DFT results

Formula & Space group & Theory & Estimated Ce³⁺ Stokes shift [eV] & Estimated bandwidth of each component of the Ce³⁺ emission doublet at 300 K [meV] \\
\hline
La$_3$Al$_5$SiO$_{14}$ & No. 143 & an estimate of Ce³⁺'s light (r²SCAN+U ΔSCF and a learned potential's force constants) & 0.44 & 271 \\
CaYSiO3N & Pnma & an estimate of Ce³⁺'s light (PBEsol ΔSCF and a learned potential's force constants) & 0.38 & 259 \\
La3Si6N11 & P4bm & an estimate of Ce³⁺'s light (r²SCAN+U ΔSCF and a learned potential's force constants) & 0.39 & 265 \\
tristrontium silicate & No. 130 & an estimate of Ce³⁺'s light (r²SCAN+U ΔSCF and a learned potential's force constants) & 0.36 & 243 \\
Sr2BN2F & Pnma & an estimate of Ce³⁺'s light (r²SCAN+U ΔSCF and a learned potential's force constants) & 0.32 & 232 \\
BaY$_2$MgAl$_2$Hf$_2$O$_{12}$ & No. 122 & an estimate of Ce³⁺'s light (r²SCAN+U ΔSCF and a learned potential's force constants) & 0.30 & 230 \\
Li8Ba3Ca3Si4N12 & P2 & an estimate of Ce³⁺'s light (r²SCAN+U ΔSCF and a learned potential's force constants) & 0.31 & 234 \\
Sr3GeO5 & P4/ncc & an estimate of Ce³⁺'s light (r²SCAN+U ΔSCF and a learned potential's force constants) & 0.39 & 251 \\